DFT results

Crystal & Space group & Case & Functional & Remark & Volume per atom [Å³ per atom] & experiment \\
\hline
GaLiC & F-43m & - & r²SCAN & doubtful: two programs disagree under PBEsol & 10.1 & - \\
Ba4SeS2Te & Pmmm & - & r²SCAN & - & 36.9 & - \\
GaMnSi & I4/mmm & (001) in-plane biaxial strain of -1% & HSE06 & - & 12.9 & - \\
IrCo₂V₃ & C2/m & - & GGA-PBEsol & - & 12.0 & - \\
NaRbZnS2 & P3m1 & - & HSE06 & - & 26.4 & - \\
beta-YDS & C2/m & - & SevenNet-l3i5 (machine-learned potential) & - & 13.4 & volume 12.91 Å³/atom (100 K, diffraction) \\
AgCuCa₁₀ & I4/mmm & - & PET-OMat-S (machine-learned potential) & - & 35.8 & - \\
wurtzite beryllium telluride & - & at a pressure of 2 GPa & PET-OMat-S (machine-learned potential) & - & 22.0 & - \\
Pd₃Ca₂Si & R-3m & (11-20) in-plane biaxial strain of +2% & optB88-vdW & - & 19.0 & - \\
PtCoF₆ & R-3 & - & GGA-PBEsol & - & 12.4 & volume 12.46 Å³/atom (diffraction) \\
LuZn2SbSO5 & P1 & - & MACE-MPA-0+D3(BJ) (machine-learned potential) & - & 13.0 & - \\
Ca2AuAs & Fm-3m & - & r²SCAN & - & 23.6 & - \\
Ta₂ZrHfGe₂ & I4mm & [110] axis strained uniaxially by -0.5% & GGA-PBEsol & - & 18.0 & - \\
Mg₃GeN & Pm-3m & - & N12 & - & 14.8 & - \\
Ca₂PAt & R-3m & - & r²SCAN & - & 30.9 & - \\
HfTiCAs & P-6m2 & - & r2SCAN-L & - & 14.6 & - \\
SnSiGe₂ & P-4m2 & - & SCAN & - & 24.7 & - \\
LiZrIrSn & F-43m & - & HSE06 & - & 16.6 & - \\
MgSiO3 post-perovskite & Cmcm & - & PET-OMat-S (machine-learned potential) & - & 8.4 & MgSiO3 (Pbca): volume 10.41 Å³/atom (diffraction) \\
Sn₅GeSi₃C & Cm & (001) in-plane biaxial strain of -3% & GGA-PBEsol & - & 23.8 & - \\
AlScN₂ & P4/nmm & at a pressure of 1.5 GPa & GGA-PBEsol & - & 9.8 & - \\
Sr₄AgLi₃As₄ & I-42m & - & LDA & - & 22.3 & - \\
cobalt triantimonide & Im-3 & at a pressure of 1.5 GPa & r2SCAN+rVV10 & - & 22.6 & CoSb3 (Im-3) at ambient pressure: volume 23.69 Å³/atom (diffraction) \\
3R-tungsten(IV) selenide & R3m & (0001) in-plane biaxial strain of -0.5% & rev-vdW-DF2 & - & 20.5 & unstrained WSe2 (P63/mmc): volume 20.26 Å³/atom (diffraction) \\
TiAu₂Li₂S₄ & I-42m & - & r2SCAN+D3(BJ) & - & 19.8 & - \\
ZnPb₂O₂I₂ & C2/m & - & BEEF-vdW & - & 26.5 & - \\
Ti₄Y₄Si₃Ge & I4mm & - & MACE-MPA-0 (machine-learned potential) & - & 20.4 & - \\
B2 RuV & - & [111] axis strained uniaxially by +3% & HSE06 & - & 13.2 & unstrained RuV (Pm-3m): volume 13.50 Å³/atom (diffraction) \\
Ga4BAs5 & I-4m2 & -1% uniaxial strain along [100] & r2SCAN+D4 & - & 20.4 & - \\
VRh & Cmmm & +1.6% uniaxial strain along [001] & LDA & - & 13.0 & unstrained VRh (P4/mmm): volume 13.58 Å³/atom (diffraction) \\
CdMg₃Te₄ & P-43m & [111] axis strained uniaxially by -1.5% & OFR2 & - & 33.0 & - \\
Ga₂ScZr₆C₃ & C2/m & - & GGA-PBEsol & - & 16.9 & - \\